First-principles data

[LDA (VWN)] trigonal TiReSeTe3 (space group P3m1) (remark: doubtful): net moment = 0.00 μB/atom
[PBEsol] orthorhombic La2NiPd3As4 (space group C222): bulk modulus = 118 GPa
[HSE06] tetragonal Hf2Mo2CN3 (space group P4/mmm): computed band gap = 0.00 eV
[r2SCAN] tetragonal AgAlSiS4 (space group I-4), +1% biaxial strain in the (001) plane, other dimensions held: lowest optical phonon at the zone centre (negative if imaginary) = 64.51 cm⁻¹, mean electronic relative permittivity = 4.885, long-wavelength refractive index (mean over directions) = 2.210, birefringence (extraordinary less ordinary index) = -0.017
[sX-LDA] tetragonal AlSb (space group P42/mnm): volume = 29.4 Å³/atom; vs lab value: AlSb (F-43m): volume = 28.86 Å³/atom (diffraction)
[LDA] cubic Y3SnC (space group Pm-3m): density of states within about 0.2 eV of the Fermi level = 0.412 states/eV per atom
[LDA] rhombohedral ScI3 (space group R-3), -3% biaxial strain in the (0001) plane: energy relative to the unstrained cell = 10.22 meV/atom, mean in-plane stress, positive in tension = -1.674 GPa
[DD-r2SCANH] trigonal CdTiTeO6 (space group P312), on the lattice of MgTiTeO6: computed smallest direct gap = 5.158 eV